First-principles data

NaTa3O8 (Pmmn), -2.4% uniaxial strain along [010] | DFT (PBEsol) | cell volume per atom 14.2 Å³ per atom; vs experimental value: unstrained NaTa3O8 (Ibam): volume 11.05 Å³/atom (diffraction)
MnFe7 (P2/m) | MEAM (force field) | cell volume per atom 11.8 Å³ per atom